Computed values

Cd3HgSTe3 [R3m, No. 160] by Stillinger-Weber (force field) => average volume per atom 31 Å³/atom
GeMgO2 [P21/m, No. 11], on the lattice of SnMgO2 by PBE+D3(BJ) => harmonic mean of the directional hole effective masses 1.019 m0
Ru2Cl5Br [Amm2, No. 38], -1.5% biaxial strain in the (001) plane by PBE+D3(BJ) (remark: doubtful) => elastic strain energy 2.935 meV/atom
B4N3P [Cm, No. 8], +0.75% biaxial strain in the (001) plane by DFT (PBEsol) (remark: without LO-TO splitting) => top zone-centre optical mode 1072 cm-1
ZrCl4 (zirconium tetrachloride) [P2/c, No. 13], -1.5% uniaxial strain along [010] by PBE+D3(BJ) => total (electronic + ionic) dielectric constant 6
CoPd [R-3m], -0.75% biaxial strain in the (10-10) plane by EAM (force field) => average volume per atom 13 Å³/atom
tetragonal barium titanate, +3% biaxial strain in the (100) plane by B3LYP => calculated direct band gap 4.007 eV [experiment: unstrained BaTiO3 (tetragonal, P4mm): smallest direct gap = 3.13 eV (single crystal, 298 K, from k^2 extrapolation, optical absorption edge)]
InGa3O6 [Cm] by DFT (PBEsol) => average volume per atom 12 Å³/atom
Mo2SSe2Te [P3m1], +1% biaxial strain in the (0001) plane by DFT (LDA) => me* 0.66 m0
WTeMo2O12 [I4mm] by SevenNet-l3i5 (machine-learned potential) => average volume per atom 14 Å³/atom
LuInO3 [C2/m, No. 12], on the lattice of LuGaO3 by WC => calculated direct band gap 2.851 eV
ZrTi4N5 [C2/m, No. 12], -3% uniaxial strain along [010] by DFT (r2SCAN) => density of states within about 0.2 eV of the Fermi energy 0.382 states/eV per atom
NiAl (nickel monoaluminide) [C2/m, No. 12], +2% biaxial strain in the (010) plane by LDA (VWN) (remark: doubtful: the average over energy may be far from the value at the Fermi level itself, and can even change the other way) => density of states within about 0.2 eV of the Fermi energy 0.521 states/eV per atom
Ba3In2O6 [I4/mmm, No. 139], -1.6% biaxial strain in the (100) plane by DFT (PBEsol) => calculated bandgap 0.9 eV [experiment: unstrained Ba3In2O6 (tetragonal, I4/mmm): band gap = 2.8 eV (powder)]
xanthoconite (silver thioarsenite), -3% uniaxial strain along [001] by DFT (r2SCAN) => harmonic mean of the directional hole effective masses 1.397 m0, elastic strain energy 1.789 meV/atom, uniaxial normal stress (compression negative) -0.842 GPa
Sc2GaAlN4 [Imm2, No. 44], +1.5% uniaxial strain along [010] by DFT (PBEsol) => lattice parameter a 4.348 angstrom, unit-cell edge length b 4.436 angstrom, c-axis lattice parameter 17.02 angstrom, density 4.909 g/cc, average nearest-neighbor distance 2.074 angstrom, minimum first-shell coordination distance d_min of Sc 2.085 angstrom
Fe2Co2N [P4/mmm, No. 123] by DFT (PBE) => density of states within about 0.2 eV of the Fermi energy 0.915 states/eV per atom, spin polarization ratio near the Fermi energy -46.90 %, highest spin moment of any atom 2.370 Bohr magnetons
Fe3Ni6GeSi2 [P-3m1] by DFT (PBE) => net magnetization 0.8 Bohr magnetons per atom
YScSi2O7 [C2, No. 5], +1% biaxial strain in the (001) plane by DFT (PBE) => average volume per atom 13 Å³/atom
CdHgSSe [P3m1, No. 156], +0.75% uniaxial strain along [11-20] by PET-OMat-S (machine-learned potential) => min. optical phonon freq. at Γ (imag. as negative) 31.64 cm-1
Ga3Al [P-6m2] by DFT (PBE) => average volume per atom 18 Å³/atom
RbKBrI [P4/mmm, No. 123], +3.6% biaxial strain in the (001) plane by revPBE+D3 => average volume per atom 51 Å³/atom
Zr4Co7Ge6 [Im-3m, No. 229], +1% uniaxial strain along [110], other dimensions held by DFT (PBE) => average nearest-neighbor distance 2.523 angstrom, minimum first-shell coordination distance d_min of Co 2.433 angstrom, maximum first-shell bond length around cobalt 2.529 angstrom
InFeO3 [R-3, No. 148] by DFT (PBE) (remark: doubtful) => calculated bandgap 0.9 eV